At the DFT-PBEsol level, WC-type NbN [P-6m2] shows a C33 of 811.2 GPa and a C44 of 234.6 GPa. At the DFT-PBE level, Mg3O2S [P-3m1, trigonal] shows a C33 of 239.9 GPa, a C44 of 73.78 GPa, a polycrystalline Poisson's ratio ν (Hill average) of 0.244, a polycrystalline longitudinal elastic wave velocity vl of 8.093 km s⁻¹, a transverse acoustic velocity vT in polycrystalline form of 4.711 km s⁻¹ and an elastic-constant Debye temperature TD of 676.9 K. According to DFT-PBEsol, B2PN [P-4m2, tetragonal] has a C33 of 505.0 GPa, a C44 of 249.6 GPa, a polycrystalline Poisson's ratio ν (Hill average) of 0.146, an empirical Vickers hardness estimate of 32.45 GPa, a polycrystalline longitudinal elastic wave velocity vl of 12.71 km s⁻¹ and a transverse acoustic velocity vT in polycrystalline form of 8.180 km s⁻¹. According to DFT-PBE, ordered Hf0.5Ti0.5C [P4/mmm, tetragonal] has a C33 of 513.3 GPa, a C44 of 162.9 GPa, a Drude plasma energy ħω_p averaged over directions of 3.503 eV, a free-carrier plasma energy in the ab plane of 3.460 eV, a Drude plasma frequency for light polarized along c of 3.587 eV and a ⟨ρλ⟩ (orientational average) of 25.25 10⁻¹⁶ Ω m². At the DFT-PBEsol level, 2H-aluminum phosphide shows a C33 of 172.2 GPa and a C44 of 36.13 GPa. At the DFT-PBEsol level, Zr3N [R-3c, rhombohedral] shows a C33 of 234.8 GPa and a C44 of 74.98 GPa. According to DFT-PBEsol, Al2GaSb3 [P3m1, trigonal] has a C33 of 103.9 GPa, a C44 of 26.10 GPa, a polycrystalline Poisson's ratio ν (Hill average) of 0.266, an empirical Vickers hardness estimate of 4.468 GPa, a polycrystalline longitudinal elastic wave velocity vl of 4.465 km s⁻¹ and a transverse acoustic velocity vT in polycrystalline form of 2.522 km s⁻¹. At the optB88-vdW level, CdI2-type hafnium disulfide shows a C33 of 41.42 GPa and a C44 of 10.55 GPa. At the DFT-PBEsol level, ordered In0.5Ga0.5P [P3m1, trigonal] shows a C33 of 159.6 GPa and a C44 of 32.55 GPa. At the DFT-PBE level, ZrBe5 [P6/mmm, hexagonal] shows a C33 of 268.9 GPa, a C44 of 159.0 GPa, a polycrystalline Poisson's ratio ν (Hill average) of 0.166, a polycrystalline longitudinal elastic wave velocity vl of 8.666 km s⁻¹, a transverse acoustic velocity vT in polycrystalline form of 5.487 km s⁻¹ and an elastic-constant Debye temperature TD of 823.3 K. According to PBE+D3(BJ), In4TeSe2S [P3m1, trigonal] has a C33 of 34.60 GPa, a C44 of 10.30 GPa and a polycrystalline Poisson's ratio ν (Hill average) of 0.269. At the PBE+D3(BJ) level, Bi2Te3 [R-3m] shows a C33 of 50.47 GPa, a C44 of 35.27 GPa and a polycrystalline Poisson's ratio ν (Hill average) of 0.246. When it is measured, the C33 is 47.7 GPa (280 K, ultrasound) and the C44 is 25 GPa (Brillouin scattering near the c axis). According to optB88-vdW, ordered W0.5Mo0.5Te2 [P-6m2, hexagonal] has a C33 of 40.49 GPa, a C44 of 13.48 GPa and a polycrystalline Poisson's ratio ν (Hill average) of 0.226. At the DFT-PBEsol level, Li2SiWO6 [P4/m, tetragonal] shows a C33 of 487.7 GPa and a C44 of 114.3 GPa. According to revPBE, AlGaCO [P3m1, trigonal] has a C33 of 90.57 GPa, a C44 of 54.83 GPa, a polycrystalline Poisson's ratio ν (Hill average) of 0.271, a polycrystalline longitudinal elastic wave velocity vl of 6.569 km s⁻¹, a transverse acoustic velocity vT in polycrystalline form of 3.684 km s⁻¹ and an elastic-constant Debye temperature TD of 524.8 K. At the rev-vdW-DF2 level, Ti2Si [R-3m, rhombohedral] shows a C33 of 158.7 GPa and a C44 of 85.61 GPa.